Simulation summary

MgHgSeTe [No. 25] by DFT-PBEsol → density 5.852 g cm⁻³, average nearest-neighbor distance 2.662 Å, unit-cell edge length a 4.451 Å, b-axis length 4.472 Å, c lattice constant 6.151 Å, ⟨dNN⟩ (Mg site, 4-fold coordination) 2.681 Å
SiO2 [No. 141] by DFT-r2SCAN → E − E(Pa-3) -329.8 meV per atom
FeV2S4 [No. 12] by DFT (LDA) → near-Fermi-level density of states (DOS, window half-width ≈ 0.2 eV) 0.747 states/eV per atom, spin polarisation near the Fermi level -19.35 %, largest single-site spin moment (m_max) 0.429 Bohr magnetons
C7H3ClN2O2 [P-1], at 4.5 GPa by rVV10 (remark: doubtful: the cell isn't fully relaxed) → electron effective mass m* 5.74 m₀
CsZnP [No. 187], -1.6% uniaxial strain along [1-100] by DFT-r2SCAN (remark: doubtful) → hole effective mass (harmonic mean over directions) 0.277 m₀
La2Cu2ZnCd [No. 164] by DFT-PBEsol → formation energy -0.21 eV atom⁻¹
Ca2MgSe3 [No. 71] by LAK → calculated energy band gap 3.03 eV
TiRu5Al4 [No. 123], at 10 GPa by DFT-r2SCAN → mean atomic volume 13.0 Å³/atom
TiC [No. 187] by GFN1-xTB (tight binding) → energy relative to the rock-salt phase 335.9 meV per atom
Na3TaF8 [C2/c], +2% biaxial strain in the (100) plane by DFT-PBEsol (remark: doubtful) → hole effective mass (harmonic mean over directions) 9.284 m₀
Li4CdN2 [No. 12], +2.4% biaxial strain in the (0001) plane, other dimensions held by r2SCAN+D4 → strong optical absorption onset E_onset at 10 μm⁻¹ 2.281 eV, optical reflectivity at a wavelength of 589 nm 27.54 %, 589 nm refractive index 3.193, 193 nm refractive index 1.430, extinction coefficient at 193 nm 1.129
Mg2SnGeO4 [No. 8] by DFT-r2SCAN → calculated energy band gap 2.00 eV
Sc4Sb2AsP [P-3m1] by SevenNet-0 (machine-learned potential) (remark: without LO-TO splitting) → ω_max(Γ) 267 cm-1
Sc6Mn3AlGa2C3 [No. 12], -2.4% uniaxial strain along [100] by MACE-MPA-0 (machine-learned potential) → ΔE vs. the undeformed cell 3.865 meV per atom, uniaxial stress (+ tensile, − compressive) -3.380 GPa
Nb7Ni [R-3m], -0.5% uniaxial strain along [11-20] by DFT-HSE06 → near-Fermi-level density of states (DOS, window half-width ≈ 0.4 eV) 0.739 states/eV per atom, ΔE vs. the undeformed cell 0.232 meV per atom, uniaxial stress (+ tensile, − compressive) -0.745 GPa
CrMn2Ir [No. 225] by DFT-PBEsol (remark: doubtful: the cell is unstable against strain in DFT) → polycrystalline longitudinal sound velocity 5.011 km s⁻¹, S-wave velocity of the polycrystalline material 2.649 km s⁻¹, ΘD (elastic) 378.3 K
AuIF6 [No. 225] by WC (remark: doubtful: it includes the strain energy of another functional's geometry) → formation energy -1.21 eV atom⁻¹
Na2BiSbO4 [No. 5] by DFT-PBEsol → mean atomic volume 15.2 Å³/atom
rhombohedral Ba2BiTaO6, at 4 GPa by DFT-PBEsol → calculated direct gap Eg,dir 2.330 eV; vs expt.: Ba2BiTaO6 (R-3): band gap = 3.2 eV (film, 40 nm, optical absorption)
YPd5Se [P4/mmm], -1.5% uniaxial strain along [001] by DFT-r2SCAN → average transverse strain 0.589 %
MgCd3SSe3 [No. 156], -4.5% biaxial strain in the (0001) plane, other dimensions held by r2SCAN+rVV10 → electron effective mass m* 0.15 m₀
Co2BiSbO6 [No. 148], spins ferromagnetic by DFT-r2SCAN → magnetic moment per atom 0.60 Bohr magnetons per atom
InGaB2N4 [No. 156] by DFT-PBEsol → mean atomic volume 9.4 Å³/atom
RbFeI3 [No. 194], spins up-up-down-down by DFT (LDA) → near-Fermi-level density of states (DOS, window half-width ≈ 0.4 eV) 0.736 states/eV per atom, largest single-site spin moment (m_max) 3.285 Bohr magnetons, energy referenced to the calculation started from parallel spins -1.504 meV per Fe atom